Relaxed structures from a DFT study of interstitial Au in HfZrO4 (Cmmm)

They can include metastable forms and reference structures, such as a clean host or a free molecule. Learned potentials proposed many of the starting structures, and made any amorphous part.

A periodic cell (AuHf12O48Zr12, charge -2, atomic moments summing to 0.7 μB), relaxed in r2SCAN with forces of up to 0.15 eV/Å left:
73
Lattice="6.855 -6.8707 0 -6.855 -6.8707 0 0 0 -9.7154" pbc="T T T"
Hf 0.003 -13.632 -9.691
Hf -3.394 -10.286 -9.712
Hf 3.424 -10.281 -9.699
O -1.306 -10.21 -9.65
O -2.099 -6.841 -9.674
O 4.757 -6.854 -9.638
O 0.244 -5.524 -8.259
O 2.537 -9.148 -8.172
O 0.058 -12.287 -8.11
Zr 0.322 -10.074 -8.127
O -3.458 -8.983 -8.085
O -0.055 -8.065 -8.055
Zr -3.521 -6.917 -8.104
Zr 3.182 -6.899 -8.102
O -3.423 -4.784 -8.124
O 3.366 -4.759 -8.142
Zr 0.055 -3.453 -8.097
O 0.313 -1.167 -8.148
Au -1.764 -1.836 -7.157
O -1.303 -10.256 -6.539
O -2.143 -6.909 -6.494
Hf -3.499 -3.61 -6.451
Hf 3.491 -3.506 -6.496
O 1.411 -3.424 -6.477
Hf 0.026 -13.497 -6.445
O 2.005 -6.78 -6.426
O -4.764 -6.706 -6.432
Hf -0.145 -6.46 -6.447
O 4.744 -6.52 -6.408
O -1.108 -4.467 -6.44
O 1.335 -10.444 -6.335
Zr -0.068 -3.373 -4.963
Zr -0.092 -10.164 -4.87
O -3.418 -8.977 -4.89
O -0.053 -8.078 -4.916
O 0.102 -1.217 -4.87
O -0.007 -12.33 -4.777
O 3.339 -8.985 -4.845
Zr -3.431 -6.901 -4.837
Zr 3.358 -6.858 -4.848
O -3.43 -4.772 -4.768
O 3.393 -4.73 -4.808
O 0.222 -5.487 -4.654
O -1.409 -10.238 -3.271
O 4.779 -6.895 -3.284
O -2.061 -6.849 -3.256
O -1.376 -3.343 -3.292
O 1.321 -3.332 -3.264
O 1.299 -10.214 -3.233
Hf 3.376 -10.249 -3.221
Hf -6.849 -6.871 -3.241
O -4.757 -6.865 -3.205
Hf 0.045 -6.88 -3.23
O 2.118 -6.904 -3.169
Hf 3.353 -3.385 -3.245
O -0.099 -12.392 -1.66
Zr -0.02 -3.399 -1.652
Zr -0.104 -10.307 -1.634
O 3.475 -8.958 -1.584
O -3.397 -8.942 -1.611
O -0.028 -8.193 -1.608
Zr -3.379 -6.818 -1.622
Zr 3.529 -6.845 -1.605
O -0.035 -5.522 -1.637
O -3.421 -4.724 -1.622
O 3.483 -4.725 -1.631
O -0.045 -1.271 -1.588
O 1.333 -10.465 -0.195
O 2.07 -6.888 -0.123
O -4.759 -6.776 -0.071
O -1.348 -3.476 -0.053
O 1.373 -3.371 -0.078
Hf -0.023 -6.867 -0.027

A periodic cell (AuHf12O48Zr12, charge -3), relaxed in r2SCAN with forces of up to 0.21 eV/Å left:
73
Lattice="6.855 -6.8707 0 -6.855 -6.8707 0 0 0 -9.7154" pbc="T T T"
O 1.381 -10.324 -9.683
O -2.082 -6.967 -9.684
Hf -0.065 -6.929 -9.704
O 2.033 -6.936 -9.685
Hf -3.369 -3.432 -9.7
O 1.37 -3.406 -9.652
O -4.794 -6.979 -9.642
O -3.214 -4.821 -8.276
O 0.02 -12.412 -8.174
O -3.177 -9.089 -8.175
Zr -0.001 -10.276 -8.112
O 0.021 -8.201 -8.058
Zr 3.338 -6.988 -8.074
O -0.003 -5.577 -8.138
O 3.41 -4.83 -8.148
Zr -0.062 -3.446 -8.092
O -0.111 -1.33 -8.115
O 3.391 -9.088 -8.032
Zr -3.497 -6.96 -7.949
O 4.776 -6.727 -6.629
Hf -0.062 -13.581 -6.501
O -1.326 -10.431 -6.51
O 1.286 -10.269 -6.458
O -1.995 -6.86 -6.468
O -4.534 -5.817 -6.477
Hf -3.568 -3.853 -6.481
O 1.313 -3.769 -6.523
Hf 3.461 -3.556 -6.52
O -1.414 -3.529 -6.519
O 2.133 -6.93 -6.407
Hf 0.066 -6.788 -6.441
Au -5.183 -8.473 -5.819
O 3.357 -9.12 -4.885
O -0.015 -8.198 -4.858
Zr -3.416 -6.883 -4.856
O 3.512 -4.869 -4.87
O -0.013 -12.399 -4.829
Zr -0.089 -10.265 -4.838
Zr 3.77 -7.1 -4.824
O -0.046 -5.542 -4.798
Zr -0.227 -3.362 -4.848
O -1.001 -1.165 -4.772
O -3.078 -9.109 -4.721
O -3.159 -4.792 -4.681
O 1.348 -10.351 -3.282
O 2.138 -6.967 -3.295
Hf 3.444 -3.576 -3.27
O 1.34 -3.481 -3.296
Hf 0.023 -0.067 -3.287
O -1.31 -10.419 -3.152
Hf 0.036 -6.889 -3.239
Hf -3.429 -3.457 -3.202
O -2.032 -6.935 -3.138
O -4.761 -6.798 -3.141
O -1.339 -3.412 -3.099
O 4.783 -6.693 -3.029
O 0.052 -1.364 -1.654
O 0.046 -12.472 -1.627
Zr 0.079 -10.384 -1.616
O -3.459 -9.046 -1.644
O 3.416 -8.994 -1.618
O 0.052 -8.246 -1.619
Zr -3.417 -6.923 -1.575
Zr 3.346 -6.885 -1.604
O 0.07 -5.586 -1.596
O -3.448 -4.784 -1.582
O 3.338 -4.805 -1.583
Zr 0.126 -3.474 -1.621
O -1.297 -3.423 -0.059
O -1.298 -10.376 -0.049
Hf -3.397 -10.333 -0.006
O 4.743 -6.947 0.001
Hf -0.03 -0.057 -0.029

A periodic cell (AuHf12O48Zr12, charge -3), relaxed in r2SCAN with forces of up to 0.29 eV/Å left:
73
Lattice="6.855 -6.8707 0 -6.855 -6.8707 0 0 0 -9.7154" pbc="T T T"
O -1.298 -10.252 -9.684
Hf -3.394 -10.154 -9.667
Hf 3.418 -10.152 -9.707
Hf 6.836 -6.884 -9.667
O 4.716 -6.803 -9.654
Hf -0.007 -6.606 -9.69
O 1.44 -3.231 -9.656
O -4.739 -6.854 -9.634
Zr -0.089 -3.934 -8.243
O 0.015 -12.327 -8.095
Zr 0.151 -10.222 -8.125
O -3.183 -8.887 -8.071
O 3.354 -8.887 -8.063
O 0.049 -8.165 -8.121
Zr -3.117 -6.725 -8.09
Zr 3.104 -6.709 -8.071
O -3.543 -4.652 -8.114
O 3.582 -4.667 -8.083
O -0.128 -1.207 -8.057
O -1.159 -5.75 -8.04
O 1.139 -5.659 -7.972
Au 1.437 -2.434 -6.702
Hf 0.003 -6.822 -6.553
Hf -0.095 -13.628 -6.497
O -1.166 -10.25 -6.471
Hf 3.469 -10.231 -6.482
O -4.759 -6.816 -6.508
O 4.703 -6.715 -6.512
Hf -3.112 -10.363 -6.416
O 1.405 -10.27 -6.436
O -1.375 -3.525 -6.442
O -2.082 -7.061 -6.283
O 2.092 -7.116 -6.285
O 0.01 -8.192 -4.897
O 0.024 -5.504 -4.915
O 3.458 -4.757 -4.865
O -3.449 -4.742 -4.85
O 0.015 -12.367 -4.827
Zr 0.105 -10.267 -4.812
O -3.31 -8.997 -4.784
O 3.547 -8.993 -4.8
Zr -3.466 -6.871 -4.848
Zr 3.471 -6.902 -4.824
O -0.18 -1.257 -4.825
Zr -0.166 -3.45 -4.743
O -1.339 -10.314 -3.257
Hf -0.01 -6.932 -3.26
O 2.098 -6.846 -3.251
O 1.341 -3.414 -3.26
O 1.371 -10.27 -3.194
O -4.818 -6.896 -3.242
Hf 6.838 -6.861 -3.189
O -2.109 -6.804 -3.233
O 4.787 -6.795 -3.201
Hf -3.419 -3.461 -3.201
Hf 3.372 -3.433 -3.212
O -1.375 -3.443 -3.138
O 0.034 -5.541 -1.811
O -3.421 -8.959 -1.653
O 3.438 -8.94 -1.667
O -0.017 -8.171 -1.661
O 0.003 -12.377 -1.593
Zr -0.074 -10.238 -1.61
Zr -3.513 -6.834 -1.595
Zr 3.481 -6.818 -1.584
O -3.448 -4.723 -1.562
O 3.43 -4.706 -1.559
O -0.003 -1.282 -1.589
Zr 0.046 -3.533 -1.452
O -2.076 -6.983 -0.195
O 1.354 -10.223 -0.064
O 2.058 -6.976 -0.148
O -1.429 -3.227 -0.004

A periodic cell (AuHf12O48Zr12, charge -4, atomic moments summing to 0.7 μB), relaxed in r2SCAN with forces of up to 0.25 eV/Å left:
73
Lattice="6.855 -6.8707 0 -6.855 -6.8707 0 0 0 -9.7154" pbc="T T T"
O -2.135 -6.814 -9.661
O -1.325 -3.47 -9.698
Hf -0.041 -13.681 -9.587
O 0.186 -8.151 -8.294
O 3.421 -8.97 -8.164
O -3.495 -8.893 -8.168
O 3.145 -4.657 -8.164
Zr 0.124 -10.206 -8.112
Zr 3.401 -6.86 -8.147
Zr -3.807 -6.728 -8.105
O -5.804 -5.833 -8.073
O -0.025 -5.579 -8.057
O -3.373 -4.692 -8.094
Zr 0.135 -3.506 -8.085
O 0.005 -1.404 -8.105
Au -1.523 -12.045 -7.34
O -1.227 -9.209 -6.563
O 1.449 -10.165 -6.492
Hf 3.485 -10.195 -6.487
Hf -3.27 -10.07 -6.481
Hf -0.191 -7.2 -6.496
O 2.009 -6.956 -6.509
O -2.188 -6.747 -6.532
O -1.294 -3.412 -6.494
O 1.402 -3.352 -6.438
Hf 0.05 -0.092 -6.434
O 4.731 -7.273 -6.293
O -4.755 -7.191 -6.297
Zr -0.144 -10.405 -5.084
Zr 3.325 -6.864 -4.915
O -0.044 -5.615 -4.933
O -3.437 -4.746 -4.923
O 3.329 -4.741 -4.907
Zr 0.028 -3.499 -4.875
O 0.153 -12.492 -4.793
O -3.349 -8.972 -4.758
O 3.371 -9.001 -4.788
Zr -3.395 -6.834 -4.838
O 0.086 -8.231 -4.715
O 0 -1.388 -4.745
O -1.377 -10.42 -3.266
O 1.319 -10.375 -3.271
Hf 3.346 -10.347 -3.265
O -2.052 -6.851 -3.255
Hf 0.023 -6.844 -3.267
O 4.765 -6.808 -3.277
O -1.373 -3.482 -3.275
Hf 3.43 -3.519 -3.259
O -4.75 -6.851 -3.211
Hf 6.854 -6.87 -3.19
O 2.068 -6.837 -3.228
O 1.334 -3.486 -3.223
Zr -0.016 -10.286 -1.702
O -3.386 -9.001 -1.698
O 3.406 -9.015 -1.675
O -0.043 -8.164 -1.631
Zr -3.362 -6.904 -1.611
Zr 3.445 -6.875 -1.641
O -0.029 -5.503 -1.649
O -3.394 -4.782 -1.619
O 3.45 -4.763 -1.59
Zr -0.065 -3.369 -1.639
O -0.045 -1.32 -1.592
O -0.045 -12.413 -1.549
O -4.796 -7.07 -0.206
O 1.389 -10.343 -0.099
O 4.747 -7.095 -0.133
O 2.062 -6.801 -0.074
O 1.333 -3.411 -0.082
Hf -3.417 -10.23 -0.023
O -1.347 -10.222 -0.049
Hf -0.05 -6.764 -0.021
Hf -3.401 -3.43 -0.031

A periodic cell (AuHf12O48Zr12, charge -4, atomic moments summing to 0.8 μB), relaxed in r2SCAN with forces of up to 0.12 eV/Å left:
73
Lattice="6.855 -6.8707 0 -6.855 -6.8707 0 0 0 -9.7154" pbc="T T T"
O 4.864 -6.925 -9.68
O -1.425 -3.431 -9.684
O 2.135 -7.225 -9.58
O 1.309 -3.101 -9.567
O -1.384 -10.103 -9.515
O -2.031 -7.076 -9.527
O 0.046 -5.54 -8.172
O 3.389 -4.8 -8.178
O 0.044 -12.401 -8.145
Zr 0.043 -10.248 -8.102
O 3.442 -9.062 -8.057
Zr -3.464 -6.96 -8.112
Zr 3.449 -6.911 -8.126
O -3.465 -4.81 -8.145
Zr -0.007 -3.429 -8.12
O -0.015 -1.282 -8.052
O -3.482 -9.027 -8.026
O 0.079 -8.178 -8.032
Hf -0.016 -13.683 -6.489
O -1.35 -10.387 -6.488
O 1.379 -10.347 -6.484
O -4.798 -6.864 -6.492
O 4.799 -6.865 -6.493
O -2.066 -6.826 -6.491
Hf 0.02 -6.822 -6.496
O 2.108 -6.824 -6.489
Hf -3.4 -3.531 -6.491
O -1.362 -3.48 -6.487
O 1.33 -3.522 -6.489
Hf 3.417 -3.518 -6.484
Zr 0.043 -10.259 -4.866
O 3.455 -9.061 -4.928
O -3.498 -9.037 -4.944
O 0.064 -8.184 -4.946
Zr -3.46 -6.967 -4.878
Zr 3.448 -6.915 -4.859
Zr -0.011 -3.433 -4.857
O -0.007 -1.282 -4.922
O 0.044 -12.406 -4.832
O 0.051 -5.545 -4.797
O -3.463 -4.812 -4.833
O 3.393 -4.804 -4.804
O -1.388 -10.136 -3.451
O -2.034 -7.111 -3.462
O 2.129 -7.249 -3.411
O 1.298 -3.123 -3.397
Hf 3.304 -10.319 -3.263
Hf -6.72 -6.897 -3.256
O 4.862 -6.915 -3.292
O -1.428 -3.418 -3.299
O 1.262 -10.337 -3.203
O -4.679 -6.871 -3.204
Hf 0.058 -6.915 -3.189
Hf 3.38 -3.449 -3.171
O -1.008 -5.793 -1.653
O 0.077 -12.461 -1.63
Zr -0.427 -10.426 -1.621
O 3.449 -9.032 -1.631
O -3.325 -8.91 -1.632
O -0.095 -8.304 -1.628
Zr 3.616 -6.964 -1.633
Zr -2.991 -6.789 -1.643
Au 1.722 -5.174 -1.634
O -3.496 -4.755 -1.635
O 4.447 -4.545 -1.609
Zr -0.181 -3.387 -1.631
O -0.015 -1.315 -1.63
O 1.261 -10.345 -0.059
O -4.682 -6.874 -0.059
Hf 0.056 -6.893 -0.093
Hf 3.382 -3.43 -0.076
Hf 3.302 -10.322 -0.004
Hf -6.725 -6.895 0

A periodic cell (AuHf12O48Zr12, charge -5), relaxed in r2SCAN with forces of up to 0.20 eV/Å left:
73
Lattice="6.855 -6.8707 0 -6.855 -6.8707 0 0 0 -9.7154" pbc="T T T"
O -1.374 -10.292 -9.699
O 1.338 -10.303 -9.667
Hf -3.455 -10.243 -9.711
O -4.773 -6.963 -9.694
O -2.04 -6.932 -9.695
Hf -3.415 -3.438 -9.661
O 1.353 -3.351 -9.696
Hf -0.009 -0.071 -9.661
O 0.053 -5.61 -8.152
O -0.067 -12.484 -8.104
Zr -0.046 -10.413 -8.063
O -3.383 -8.949 -8.07
O -0.033 -8.239 -8.065
Zr 3.396 -6.851 -8.133
Zr -3.383 -6.811 -8.064
O -3.362 -4.76 -8.078
O 3.414 -4.716 -8.114
Zr -0.026 -3.485 -8.109
O 3.498 -8.981 -7.994
O -0.088 -1.374 -8.012
O 1.396 -10.517 -6.673
O -4.829 -6.78 -6.646
O 4.731 -6.618 -6.625
O -1.286 -3.786 -6.597
Hf -3.32 -10.243 -6.47
Hf -0.084 -6.877 -6.478
O 2.012 -6.904 -6.544
O 1.399 -3.371 -6.548
O -1.264 -10.279 -6.399
O -2.151 -6.93 -6.417
Hf -3.349 -3.432 -6.335
Hf -0.095 -0.094 -6.341
O 3.283 -4.746 -4.999
O 0.097 -12.341 -4.882
Zr 0.43 -10.192 -4.852
O 2.408 -9.253 -4.853
Zr 3.366 -6.815 -4.873
O 0.031 -5.533 -4.891
Zr 0.159 -3.408 -4.907
O -3.353 -9.056 -4.794
O -0.048 -8.15 -4.842
Zr -3.85 -7.037 -4.819
O -3.507 -4.871 -4.834
O 0.958 -1.131 -4.788
Au 5.078 -8.568 -4.353
O -1.218 -10.243 -3.275
O -2.155 -6.879 -3.272
Hf -0.067 -13.558 -3.229
Hf -0.092 -6.788 -3.246
O 1.99 -6.774 -3.224
O 4.633 -5.854 -3.173
Hf 3.637 -3.787 -3.205
O 1.455 -3.557 -3.216
Hf -3.415 -3.469 -3.227
O -1.284 -3.756 -3.077
O 1.365 -10.562 -3.022
O -4.817 -6.675 -3.01
Zr 3.504 -6.956 -1.776
O -3.352 -9.049 -1.685
O -0.014 -8.202 -1.67
Zr 0.093 -3.428 -1.666
O -0.029 -1.3 -1.661
Zr -0.028 -10.311 -1.583
Zr -3.364 -6.898 -1.606
O -0.078 -12.414 -1.467
O 3.316 -9.044 -1.533
O 0.007 -5.581 -1.542
O -3.352 -4.796 -1.487
O 3.287 -4.785 -1.421
O 2.088 -6.963 -0.061
Hf 0.062 -6.954 -0.005
O 4.768 -6.965 -0.035
O -1.326 -3.392 -0.017

A periodic cell (AuHf12O48Zr12, charge -5), relaxed in r2SCAN with forces of up to 0.16 eV/Å left:
73
Lattice="6.855 -6.8707 0 -6.855 -6.8707 0 0 0 -9.7154" pbc="T T T"
Hf -3.457 -10.192 -9.677
O 1.464 -10.16 -9.706
O 2.015 -6.956 -9.711
Hf -0.027 -0.192 -9.683
O -1.311 -9.88 -9.586
O -4.784 -7.035 -9.539
O 1.34 -3.133 -9.52
Zr 3.547 -6.745 -8.28
Zr 0.064 -10.366 -8.181
O 0.008 -5.548 -8.156
O -3.349 -4.67 -8.163
Zr -3.351 -6.792 -8.103
Zr -0.039 -3.458 -8.068
O 0.19 -12.457 -8.043
O -3.364 -8.912 -7.967
O 0.038 -8.172 -8.025
O 3.25 -4.654 -8
O -0.082 -1.326 -7.957
O 3.349 -8.922 -7.92
O -1.326 -10.368 -6.521
O 1.361 -10.325 -6.483
O -2.007 -6.803 -6.492
Hf 0.096 -6.811 -6.501
O 2.118 -6.771 -6.53
O 4.813 -6.732 -6.529
Hf -3.458 -3.466 -6.497
O -1.365 -3.436 -6.471
Hf 0.046 -13.69 -6.427
Hf -3.421 -10.281 -6.421
O -4.719 -6.829 -6.441
O 1.335 -3.399 -6.432
Zr -0.007 -10.26 -4.894
O 3.466 -8.987 -4.886
O 0.031 -8.137 -4.905
Zr 3.442 -6.864 -4.921
O -3.364 -4.773 -4.854
O -0.027 -12.375 -4.79
O -3.306 -8.98 -4.818
Zr -3.317 -6.92 -4.848
O -0.019 -5.504 -4.847
O 3.499 -4.744 -4.773
Zr -0.043 -3.362 -4.838
O -0.044 -1.269 -4.837
O -4.774 -7.005 -3.439
O 4.767 -7.008 -3.359
O 1.403 -3.233 -3.441
O 1.42 -10.355 -3.349
O -1.262 -10.066 -3.339
O 2.045 -6.794 -3.331
Hf -3.329 -3.459 -3.251
Hf -0.028 -13.695 -3.164
Hf -0.04 -6.859 -3.238
O -2.12 -6.786 -3.17
O -1.25 -3.456 -3.161
Hf -3.337 -10.319 -3.092
O 3.294 -8.934 -1.804
O 0.972 -12.591 -1.669
Zr 0.166 -10.391 -1.667
O 0.06 -8.212 -1.686
O 0.086 -1.372 -1.653
O -3.482 -8.87 -1.618
Zr 3.386 -6.818 -1.643
Zr -3.802 -6.671 -1.62
O -0.028 -5.592 -1.598
O -3.348 -4.648 -1.572
O 2.417 -4.487 -1.614
Zr 0.419 -3.556 -1.628
Au 5.122 -5.146 -0.828
Hf 3.639 -9.889 -0.013
O 4.646 -7.867 -0.001
Hf -0.065 -7.005 -0.021
O -2.131 -6.849 -0.046
O -1.225 -3.49 -0.043

A periodic cell (AuHf12O48Zr12, charge -1), relaxed in r2SCAN with forces of up to 0.22 eV/Å left:
73
Lattice="6.855 -6.8707 0 -6.855 -6.8707 0 0 0 -9.7154" pbc="T T T"
O -1.277 -3.437 -9.688
Au -1.99 -8.682 -8.616
O 0.15 -12.472 -8.087
Zr 0.118 -10.393 -8.086
O 3.451 -8.995 -8.124
O 0.279 -8.156 -8.095
Zr 3.387 -6.908 -8.11
Zr -3.625 -6.739 -8.06
O 0.085 -5.525 -8.086
O 3.521 -4.837 -8.118
O -3.436 -4.739 -8.093
Zr 0.364 -3.368 -8.089
O 2.324 -2.504 -8.107
O -0.057 -1.313 -8.118
Hf -3.41 -10.299 -6.577
O 1.414 -10.347 -6.472
O 4.78 -6.899 -6.505
Hf 0.024 -6.822 -6.483
O -2.073 -6.744 -6.489
Hf -3.315 -3.397 -6.477
O -1.261 -3.423 -6.54
Hf -0.032 -0.043 -6.466
O -1.281 -10.526 -6.438
O -4.78 -6.896 -6.415
O 2.114 -6.846 -6.449
O 1.383 -3.751 -6.273
O -3.364 -8.986 -4.95
Zr 0.008 -10.361 -4.876
O 3.48 -8.981 -4.878
O -0.002 -8.245 -4.933
Zr -3.339 -6.877 -4.857
Zr 3.466 -6.833 -4.868
O -3.377 -4.757 -4.875
O 3.488 -4.764 -4.878
Zr -0.024 -3.514 -4.862
O 0.021 -1.38 -4.891
O 0.035 -12.483 -4.84
O -0.033 -5.626 -4.791
Hf -3.425 -10.297 -3.298
O 1.373 -10.315 -3.261
O 2.114 -6.96 -3.26
O -4.719 -6.902 -3.26
O 4.828 -6.916 -3.261
O -1.372 -3.479 -3.253
Hf -3.439 -3.446 -3.26
O 1.355 -3.412 -3.259
Hf 0.069 -0.075 -3.258
O -1.317 -10.285 -3.245
O -2.051 -6.969 -3.232
Hf 0.037 -7.004 -3.249
O 0.081 -12.484 -1.684
Zr 3.489 -6.882 -1.658
O 0.005 -5.603 -1.745
O -3.421 -4.766 -1.658
O 3.462 -4.801 -1.739
Zr -0.058 -3.478 -1.651
Zr 0.036 -10.36 -1.619
O -3.434 -9.021 -1.63
O 3.477 -9 -1.625
Zr -3.387 -6.908 -1.618
O 0.03 -1.365 -1.601
O 0.002 -8.23 -1.54
O 1.324 -3.804 -0.208
O -1.263 -10.672 -0.097
O 2.129 -6.808 -0.066
O -2.035 -6.578 -0.073
O 1.412 -10.345 -0.01
O -4.771 -6.886 -0.039
O 4.787 -6.884 -0.013
Hf 6.833 -6.871 -0.028
Hf 0.065 -6.728 -0.035
Hf 3.343 -3.561 -0.046
Hf -3.323 -3.451 -0.032

A periodic cell (AuHf12O48Zr12, charge -3), relaxed in r2SCAN with forces of up to 0.14 eV/Å left:
73
Lattice="6.855 -6.8707 0 -6.855 -6.8707 0 0 0 -9.7154" pbc="T T T"
Hf -3.359 -10.293 -9.67
O 4.739 -6.897 -9.711
Hf -0.069 -6.847 -9.709
O -1.245 -3.454 -9.698
Au -1.808 -8.583 -8.185
O 0.068 -12.512 -8.123
Zr 0.115 -10.432 -8.106
O 3.455 -9.005 -8.124
O 0.492 -8.231 -8.087
Zr 3.266 -6.915 -8.119
Zr -3.596 -6.748 -8.143
O 0.137 -5.534 -8.12
O 3.427 -4.862 -8.121
O -3.394 -4.732 -8.119
Zr 0.44 -3.382 -8.113
O 2.41 -2.434 -8.098
O -0.053 -1.352 -8.119
Hf -3.361 -10.324 -6.559
O 1.439 -10.399 -6.464
O -4.815 -6.883 -6.466
O 4.745 -6.897 -6.528
Hf 6.797 -6.909 -6.487
Hf -0.034 -6.844 -6.514
O -1.243 -3.46 -6.547
Hf -3.307 -3.438 -6.492
O -1.272 -10.686 -6.358
O 2.078 -6.816 -6.409
O -2.083 -6.571 -6.349
O 1.409 -3.719 -6.287
O -0.034 -8.259 -4.955
Zr 0.042 -10.383 -4.888
O -3.351 -8.985 -4.942
O 3.497 -8.966 -4.917
Zr -3.427 -6.867 -4.895
Zr 3.457 -6.828 -4.875
Zr -0.019 -3.533 -4.878
O -0.011 -1.4 -4.913
O 0.048 -12.522 -4.829
O 0.005 -5.63 -4.797
O 3.49 -4.768 -4.822
O -3.423 -4.725 -4.842
Hf -3.395 -10.281 -3.257
O -1.302 -10.306 -3.256
O 1.388 -10.286 -3.267
Hf 3.431 -10.259 -3.267
Hf -0.003 -7.006 -3.256
O 2.087 -6.975 -3.263
O -4.776 -6.918 -3.274
O -2.078 -6.94 -3.273
O 4.799 -6.917 -3.256
O -1.35 -3.481 -3.258
O 1.379 -3.405 -3.263
Hf 0.026 -0.112 -3.263
O 0.055 -12.521 -1.692
Zr -3.419 -6.852 -1.657
O 0.012 -5.628 -1.723
O 3.48 -4.763 -1.697
O -3.472 -4.709 -1.705
Zr 0.055 -10.386 -1.622
O -3.342 -8.973 -1.598
O 3.5 -8.966 -1.616
O -0.041 -8.258 -1.562
Zr 3.438 -6.825 -1.638
Zr -0.011 -3.536 -1.642
O -0.01 -1.399 -1.615
O -1.271 -10.681 -0.163
O -2.105 -6.447 -0.225
O 1.413 -3.689 -0.225
O -4.818 -6.902 -0.075
O 2.065 -6.832 -0.103
O 1.436 -10.385 -0.042
Hf 6.791 -6.918 -0.039
Hf -3.302 -3.446 -0.042

A periodic cell (AuHf12O48Zr12, charge -4, atomic moments summing to 0.7 μB), relaxed in r2SCAN with forces of up to 0.19 eV/Å left:
73
Lattice="6.855 -6.8707 0 -6.855 -6.8707 0 0 0 -9.7154" pbc="T T T"
Hf -3.315 -10.315 -9.689
Hf -0.106 -6.915 -9.682
O 4.718 -6.902 -9.691
O -1.241 -3.463 -9.691
O 0.07 -12.506 -8.121
Zr 0.127 -10.424 -8.131
O -4.366 -9.264 -8.14
O 3.469 -9.019 -8.117
Au -1.727 -8.568 -8.146
O 0.673 -8.181 -8.071
Zr 3.144 -6.935 -8.11
Zr -3.55 -6.808 -8.115
O 0.155 -5.526 -8.123
O 3.394 -4.862 -8.118
O -3.446 -4.749 -8.119
Zr 0.473 -3.39 -8.125
O -0.034 -1.357 -8.125
Hf -3.317 -10.283 -6.568
O -1.241 -3.463 -6.552
O 1.435 -10.398 -6.468
O -4.828 -6.89 -6.458
Hf -0.092 -6.881 -6.541
O 4.723 -6.902 -6.546
Hf 6.781 -6.91 -6.495
Hf -3.3 -3.474 -6.49
O -1.261 -10.74 -6.364
O 2.053 -6.782 -6.36
O -2.107 -6.391 -6.308
O 1.428 -3.646 -6.298
Zr 0.043 -10.392 -4.899
O -3.345 -8.97 -4.909
O 3.496 -8.965 -4.93
O -0.064 -8.269 -4.949
Zr -3.424 -6.852 -4.894
Zr 3.461 -6.819 -4.885
Zr -0.016 -3.551 -4.892
O -0.021 -1.404 -4.923
O 0.047 -12.532 -4.823
O 0.008 -5.619 -4.793
O 3.493 -4.756 -4.82
O -3.477 -4.707 -4.806
Hf -3.399 -10.281 -3.265
O -1.306 -10.327 -3.264
O 1.379 -10.278 -3.268
Hf 3.425 -10.229 -3.264
Hf -0.002 -6.992 -3.262
O 2.09 -6.983 -3.263
O -4.778 -6.927 -3.267
O -2.082 -6.923 -3.262
O 4.803 -6.93 -3.257
O -1.354 -3.462 -3.263
O 1.372 -3.406 -3.262
Hf 0.03 -0.138 -3.265
O 0.068 -12.536 -1.713
O -0.008 -5.635 -1.718
O 3.477 -4.769 -1.71
O -3.48 -4.704 -1.717
Zr 0.042 -10.396 -1.635
O -3.336 -8.974 -1.598
O 3.496 -8.971 -1.595
O -0.053 -8.276 -1.593
Zr -3.432 -6.846 -1.641
Zr 3.453 -6.83 -1.632
Zr -0.014 -3.557 -1.64
O -0.023 -1.407 -1.606
O -1.267 -10.792 -0.186
O -2.128 -6.404 -0.21
O 1.428 -3.673 -0.233
O 1.433 -10.379 -0.059
O -4.827 -6.891 -0.068
O 2.047 -6.823 -0.146
Hf 6.781 -6.905 -0.037
Hf -3.296 -3.474 -0.03

A periodic cell (AuHf12O48Zr12, charge +5), relaxed in r2SCAN with forces of up to 0.21 eV/Å left:
73
Lattice="6.855 -6.8707 0 -6.855 -6.8707 0 0 0 -9.7154" pbc="T T T"
O 1.293 -10.321 -9.651
O -4.697 -6.836 -9.65
O 4.868 -6.743 -9.673
O -1.417 -3.55 -9.674
Zr -0.195 -10.15 -8.172
O 3.465 -8.919 -8.218
Zr -3.211 -7.012 -8.169
Zr 3.398 -6.79 -8.156
Zr 0.05 -3.502 -8.154
O -0.014 -1.37 -8.216
O -3.349 -9.002 -8.115
O -0.057 -8.156 -8.114
O 0.07 -5.558 -8.097
O 3.383 -4.732 -8.097
O 0.232 -12.42 -7.829
O -3.636 -4.738 -7.831
O -1.371 -10.334 -6.483
O 1.354 -10.068 -6.488
Hf 3.629 -9.856 -6.48
O -4.76 -7.088 -6.488
O 4.729 -7.033 -6.482
O 2.11 -6.937 -6.484
O -2.035 -6.824 -6.482
Hf 0.061 -6.827 -6.479
Au -5.127 -5.142 -6.492
Hf 3.386 -3.457 -6.481
O 1.338 -3.353 -6.484
O -1.282 -3.268 -6.482
Hf -0.181 -0.427 -6.481
O 0.236 -12.415 -5.155
O -3.64 -4.739 -5.151
O -3.354 -8.997 -4.853
O -0.052 -8.162 -4.853
O 0.069 -5.554 -4.867
O 3.381 -4.731 -4.868
Zr -0.189 -10.152 -4.796
Zr -3.218 -7.004 -4.796
Zr 3.396 -6.785 -4.813
Zr 0.053 -3.5 -4.81
O -0.013 -1.369 -4.751
O 3.461 -8.917 -4.746
O 1.295 -10.323 -3.315
O -4.702 -6.835 -3.315
O 4.866 -6.742 -3.293
O -1.417 -3.54 -3.291
O -1.38 -10.356 -3.205
Hf 3.357 -10.277 -3.199
Hf -6.764 -6.881 -3.204
O 2.143 -6.869 -3.192
O -2.023 -6.804 -3.206
Hf 0.085 -6.847 -3.204
O 1.309 -3.42 -3.192
Hf 3.366 -3.438 -3.201
O 0.108 -12.42 -1.626
Zr 0.038 -10.313 -1.626
O -3.44 -8.961 -1.625
O 3.427 -9.001 -1.621
O 0.035 -8.195 -1.627
Zr -3.442 -6.846 -1.629
Zr 3.576 -6.83 -1.625
O 0.038 -5.531 -1.628
O 3.412 -4.758 -1.628
O -3.513 -4.742 -1.624
Zr -0.123 -3.46 -1.622
O 0.023 -1.285 -1.625
O -1.382 -10.355 -0.05
O 2.141 -6.864 -0.058
Hf 0.085 -6.846 -0.052
O 1.308 -3.421 -0.056
Hf 3.365 -3.444 -0.053
Hf 3.355 -10.292 -0.036
Hf -6.761 -6.874 -0.04
O -2.023 -6.801 -0.049
